DFT results

With rVV10, we obtain for ordered Ba0.5Ca0.5AgTeF (space group P4mm, No. 99) a calculated bandgap of 1.19 eV.

Calculations on SnSi5 (space group I-4m2, No. 119) (+1.5% uniaxial strain along [001]) with evGW@r2SCAN yield a calculated bandgap of 0.89 eV.

With DD-r2SCANH, we obtain for NaSr2TlCl6 (space group R3, No. 146) a calculated bandgap of 7.08 eV.

Calculations on ZnInPS (space group R3m, No. 160) with TASK yield a calculated bandgap of 2.18 eV.

Calculations on SrHg2In2 (space group I4/mmm, No. 139) with HSE12s yield a calculated bandgap of 0.00 eV.

Calculations on silver aluminium diselenide (space group R-3m, No. 166) (on the lattice of AgAlS2) with TASK yield a calculated bandgap of 2.08 eV. As measured, unstrained AgAlSe2 (I-42d) has a band gap of 2.7 eV (powder, diffuse reflectance).

Calculations on ordered Ge0.5Si0.5C (space group R3m, No. 160) with r2SCAN+D3(BJ) yield a calculated bandgap of 0.55 eV.

With MN15-L, we obtain for TiNbCuAl3 (space group R3m, No. 160) a calculated bandgap of 0.00 eV.